{"formula": "CuZnSn2O6", "sg": "R3", "xc": "SevenNet-0 (machine-learned potential)", "volume [Å³ per atom]": 11.8}
{"formula": "NaCl-type CsCl", "case": "at 3 GPa", "xc": "PET-MAD-S 1.6+D3(BJ) (machine-learned potential)", "volume [Å³ per atom]": 36.4, "experimental value": "CsCl (Fm-3m) at ambient pressure: volume = 43.24 Å³/atom (diffraction)"}